Simulation summary

We ran DFT (PBEsol) on indium substituting for zinc (next to 2 Cu, 4 Ir and 6 Zn) in Ir2CuZn5 in No. 139 (1/20 substitution) and found that its N(E) within ~0.4 eV of E_F is 0.368 states/eV per atom. When a two-dimensional crystal of WSSe in No. 6 (1L) is calculated with HSE06+D3(BJ), the computed smallest direct gap is 2.132 eV and the hole conductivity effective mass (directional harmonic mean) is 0.379 mₑ. As measured, WSSe (alloy, P63/mmc) has an optical gap of 1.77 eV (1 layer, micro-photoluminescence peak). When the (100) surface of HfPTe in Immm (10.8 Å film) is calculated with DFT (PBEsol), the E_vac − E_F is 4.55 eV. We ran DFT (PBEsol) on nickel substituting for silicon in Hf3Si2 in No. 127 (1/12 substitution) and found that its energy of substitution is 1.56 eV. We ran HSE06 hybrid DFT on TaTi5C4Si2 in No. 164 and found that its N(E) within ~0.4 eV of E_F is 0.255 states/eV per atom. When Pb4SnS4Se (0 1 0) in No. 44 (11.8 Å thin film) is calculated with DFT (PBEsol), the electron affinity is 3.42 eV. When ScPd4Au3 in No. 139 is calculated with r2SCAN meta-GGA, the N(E) within ~0.2 eV of E_F is 0.282 states/eV per atom. When barium substituting for niobium in calcium pyroniobate in No. 227 (1/8 substitution) is calculated with r²SCAN+D3(BJ), the total spin moment m_s of the cell is 3 μB and the largest atomic spin magnetic moment is 0.528 μB. When Ti4NiBi2 in No. 140 is calculated with DFT (PBEsol), the V/N is 18.7 Å3/atom. We ran EAM (force field) on TaW in No. 227 and found that its V/N is 16.8 Å3/atom. We ran r2SCAN meta-GGA on As substituting for O (4-fold site) in CaTiO3 in Imma (1 in 24) and found that its computed maximum gap around the Fermi energy is 0.835 eV and its computed HOMO-LUMO gap is 0.835 eV. As measured, CaTiO3 (Pnma) has a band gap of 3.4 eV (n-type). We ran r2SCAN meta-GGA on TiNb10 in No. 12 and found that its N(E) within ~0.4 eV of E_F is 1.415 states/eV per atom. When La2AgCu (1 1 0) in No. 123 (10.5 Å thin film) is calculated with r2SCAN meta-GGA, the surface formation energy is 0.82 J m-2. We ran r2SCAN meta-GGA on Cu3VSe3S in No. 160 and found that its computed band-gap energy is 1.00 eV. When a neutral lithium interstitial in TlFeF6 in No. 148 (calculated in a cell of 32 atoms) is calculated with r2SCAN meta-GGA, the largest displacement of a host atom is 0.223 Å. When V2MoO6 in No. 136 is calculated with MACE-MPA-0 (machine-learned potential) (remark: doubtful: it relaxed to a cell whose proportions differ from the given one's by over 8%), the V/N is 11.0 Å3/atom.